β-GeS₂, after r2SCAN+rVV10 structural relaxation by an optimally tuned hybrid with spin-orbit coupling → calculated smallest direct band-gap energy E_g,dir 4.27 eV
orthorhombic Ba₂SiO₄, single point on the r2SCAN geometry by HLE17 → calculated smallest direct band-gap energy E_g,dir 5.81 eV
SnZrS₃ (space group Pnma, no. 62) by HSEsol → calculated smallest direct band-gap energy E_g,dir 1.45 eV [lab value: band gap = 1.16 eV (powder, optical measurement)]
2H-SnS₂, after r2SCAN+rVV10 structural relaxation by LC-ωPBE → calculated smallest direct band-gap energy E_g,dir 7.41 eV [lab value: smallest direct gap = 2.88 eV (CdI2 type (C6), direct transition, optical absorption)]
PbVO2(SeO3)F (space group Pbca), on the r2SCAN structure by an optimally tuned hybrid with spin-orbit coupling → calculated smallest direct band-gap energy E_g,dir 4.73 eV
HgBaSe₂ (space group Pmc2₁, no. 26) by r2SCAN-L → calculated smallest direct band-gap energy E_g,dir 1.08 eV [lab value: band gap = 1.56 eV (optical diffuse reflectance spectroscopy)]
CdEr₂S₄ spinel, single point on the r2SCAN geometry by B3LYP (remark: 4f levels left out) → calculated smallest direct band-gap energy E_g,dir 2.46 eV [lab value: optical gap = 1.8 eV (spinel, approximate, optical absorption)]
chalcopyrite AgAlSe2 (space group I-42d), on the r2SCAN structure by LC-ωPBE → calculated smallest direct band-gap energy E_g,dir 7.00 eV [lab value: band gap = 2.55 eV (chalcopyrite)]
FeTe2O5Br (space group P21/c) by PBE0 → calculated smallest direct band-gap energy E_g,dir 3.58 eV
1T-ZrS₂, after r2SCAN+rVV10 structural relaxation by an optimally tuned hybrid with spin-orbit coupling → calculated smallest direct band-gap energy E_g,dir 2.53 eV
calciotantite (Ta₄CaO₁₁), single point on the r2SCAN geometry by evGW0 → calculated smallest direct band-gap energy E_g,dir 5.81 eV [lab value: band gap = 4.4 eV (powder)]
In₂BP₃O₁₂ (space group P6₃/m, no. 176), single point on the r2SCAN geometry by LC-ωPBE → calculated smallest direct band-gap energy E_g,dir 11.95 eV
cubic V₂MnO₄ by B3LYP → calculated smallest direct band-gap energy E_g,dir 2.85 eV
ZnAs (space group Pbca, no. 61), single point on the r2SCAN geometry by mBJ → calculated smallest direct band-gap energy E_g,dir 1.27 eV
SbSeI (space group Pnma, no. 62), after r2SCAN+rVV10 structural relaxation by evGW0 → calculated smallest direct band-gap energy E_g,dir 2.32 eV
GaDy₄SbS₉ (space group Aea2, no. 41) by r2SCAN0 (remark: 4f levels left out) → calculated smallest direct band-gap energy E_g,dir 4.12 eV [lab value: band gap = 2.58 eV (orthorhombic)]
CaZnOS (space group P63mc), on the r2SCAN structure by G₀W₀@PBE → calculated smallest direct band-gap energy E_g,dir 4.28 eV [lab value: band gap = 4.27 eV (powder, diffuse reflectance)]
BiO(IO3) (space group Pca21) by PBE+D3 → calculated smallest direct band-gap energy E_g,dir 2.54 eV
half-Heusler HfNiSn (space group F-43m) by optB86b-vdW → calculated smallest direct band-gap energy E_g,dir 1.10 eV
Nb₂Mn₄O₉ (space group P3̄c1, no. 165) by r2SCANh → calculated smallest direct band-gap energy E_g,dir 3.10 eV
In₂Ba₂Se₅ (space group Pbca, no. 61), after r2SCAN+rVV10 structural relaxation by G₀W₀@r2SCAN → calculated smallest direct band-gap energy E_g,dir 2.83 eV
CsYTe3O8 (space group R-3), on the r2SCAN structure by G₀W₀@PBE → calculated smallest direct band-gap energy E_g,dir 5.14 eV
scacchite (MnCl₂) (space group R3̄m, no. 166) by vdW-DF-cx → calculated smallest direct band-gap energy E_g,dir 2.10 eV
β-Ga₂Se₃ (space group Cc, no. 9), single point on the r2SCAN geometry by r2SCANh → calculated smallest direct band-gap energy E_g,dir 2.17 eV [lab value: band gap = 1.98 eV (β, 300 K, electrical)]